We ran an optimally tuned hybrid with spin-orbit coupling on orthorhombic PdSe2 (Pbca) (on the r2SCAN structure) and found that its calculated smallest valence-to-conduction band separation at the same k-point is 1.50 eV. Measurements on MgB2 (P6/mmm) find a bulk modulus of 147.2 GPa. We ran r2SCAN+D4 on AlB2-type magnesium diboride (#191) and found that its bulk modulus is 156 GPa. Measurements on BiNbO4 (Pnna) find a band gap of 3.08 eV (powder, diffuse reflectance). We ran HSE06, corrected for spin-orbit coupling on orthorhombic bismuth orthoniobate (BiNbO4) (#52) and found that its calculated band gap is 4.2 eV. We ran r2SCAN0 on cubic trimolybdenum heptaantimonide (Mo3Sb7) (#229) and found that its formation enthalpy is 0.0 eV atom⁻¹.